With PBE, we obtain for trigonal LiCrAsBr in P3m1, No. 156 (on the lattice of LiCrAsI) a lowest zone-center optical phonon frequency (negative if imaginary) of 68.47 cm⁻¹. Calculations on orthorhombic InGaAsBi in Pmm2, No. 25 with WC (remark: doubtful: differences from other cells or methods may come from unequal k-meshes, smearings or other settings) yield a lowest zone-center optical phonon frequency (negative if imaginary) of 28.35 cm⁻¹. Calculations on CuAu-ordered Ga0.5Al0.5N (-3% uniaxial strain along [001]) with PBE yield a lowest zone-center optical phonon frequency (negative if imaginary) of 256.7 cm⁻¹ and an ε_∞ (isotropic average) of 5.213. In experiments on Ga0.5Al0.5N (alloy, P63mc), the electronic permittivity is 4.4 (film, in the basal plane, infrared ellipsometry). Calculations on rhombohedral ordered Zn0.5Hg0.5Te in R3m, No. 160 (+2% biaxial strain in the (0001) plane) with PET-OMAD-S (machine-learned potential) yield a lowest zone-center optical phonon frequency (negative if imaginary) of 26.25 cm⁻¹. With PBE, we obtain for tetragonal niobium phosphide in I41md, No. 109 (at 6 GPa) a lowest zone-center optical phonon frequency (negative if imaginary) of 185.4 cm⁻¹. Calculations on rhombohedral GeNb2O6 in R3, No. 146 with MACE-MPA-0 (machine-learned potential) yield a lowest zone-center optical phonon frequency (negative if imaginary) of 36.15 cm⁻¹. Calculations on cubic VCo2Pb in Fm-3m, No. 225 with PET-OMat-S (machine-learned potential) yield a lowest zone-center optical phonon frequency (negative if imaginary) of 154.9 cm⁻¹. With GFN1-xTB (tight binding), we obtain for orthorhombic germanium in Cmcm, No. 63 a lowest zone-center optical phonon frequency (negative if imaginary) of 24.87 cm⁻¹. Calculations on cubic MnZnCo4S8 in F-43m, No. 216 with PET-OMat-S (machine-learned potential) yield a lowest zone-center optical phonon frequency (negative if imaginary) of 134.0 cm⁻¹. Calculations on orthorhombic scandium tantalate in Cmmm, No. 65 with WC yield a lowest zone-center optical phonon frequency (negative if imaginary) of 37.81 cm⁻¹. Calculations on PbSnO2 in P4mm with rev-vdW-DF2 yield a lowest zone-center optical phonon frequency (negative if imaginary) of 97.73 cm⁻¹. With PET-OMAD-S (machine-learned potential), we obtain for Al3PAs2 in P3m1 a lowest zone-center optical phonon frequency (negative if imaginary) of 60.93 cm⁻¹. With PBEsol, we obtain for Cs3BrI2 in C2/m a lowest zone-center optical phonon frequency (negative if imaginary) of 35.06 cm⁻¹. Calculations on ZrSi5N8 in I-4 with PBE yield a lowest zone-center optical phonon frequency (negative if imaginary) of 75.54 cm⁻¹ and an ε_∞ (isotropic average) of 5.437. Calculations on Al2NP in R3m (+2% uniaxial strain along [1-100], other dimensions held) with PBEsol yield a lowest zone-center optical phonon frequency (negative if imaginary) of 148.7 cm⁻¹. With MACE-MPA-0 (machine-learned potential), we obtain for monoclinic ordered PbS0.4Se0.6 in C2/m, No. 12 a lowest zone-center optical phonon frequency (negative if imaginary) of 18.04 cm⁻¹.